trigonal terbium aluminum germanide TbAl2Ge2 [P-3m1, no. 164] by vdW-DF-cx → average volume per atom 20.5 Å3/atom; vs experiment: volume = 20.72 Å³/atom (diffraction)
rhombohedral rubidium ruthenium fluoride RbRuF6 [R-3m, no. 166] by r2SCAN → average volume per atom 16.2 Å3/atom
Ag4Sn3Se8 [R-3m] by r2SCAN+rVV10 → average volume per atom 24.5 Å3/atom
ζ-Ta4C3 by r2SCAN → average volume per atom 12.3 Å3/atom
monoclinic strontium platinum silicide Sr3Pt3Si [C2/m, no. 12] by r2SCAN → average volume per atom 25.1 Å3/atom
tetragonal Zn2SeS [P-4m2, no. 115] by r2SCANh → average volume per atom 21.1 Å3/atom
Ba3NiO4 [R-3] by r2SCAN+U → average volume per atom 18.5 Å3/atom
rhombohedral CsTe2O6 [R-3m, no. 166] by HSE06 → average volume per atom 15.7 Å3/atom; vs experiment: volume = 15.51 Å³/atom (110 K, diffraction)
monoclinic Zn2Ge2SbAs3 [C2, no. 5] by HSE06 → average volume per atom 24.1 Å3/atom
PmCu3 [P63/mmc] by r2SCAN → average volume per atom 17.5 Å3/atom
rhombohedral thorium carbide Th2C [R-3m, no. 166] by r2SCAN → average volume per atom 25.1 Å3/atom
hexagonal potassium zinc antimonide KZnSb [P63/mmc, no. 194] by r2SCAN → average volume per atom 31.2 Å3/atom; vs experiment: volume = 31.24 Å³/atom (diffraction)
tetragonal Ti4MnBi2 intermetallic [I4/mcm, no. 140] by r2SCAN+rVV10 → average volume per atom 19.7 Å3/atom
orthorhombic yttrium aluminum germanide Y2AlGe3 [Pnma, no. 62] by r2SCAN → average volume per atom 21.1 Å3/atom
Na2FeAlSi4O12 [C2] by r2SCAN+U → average volume per atom 10.4 Å3/atom
monoclinic chromium rhenium oxide CrReO4 [C2/m, no. 12] by r2SCAN+rVV10 → average volume per atom 10.2 Å3/atom; vs experiment: volume = 10.23 Å³/atom (diffraction)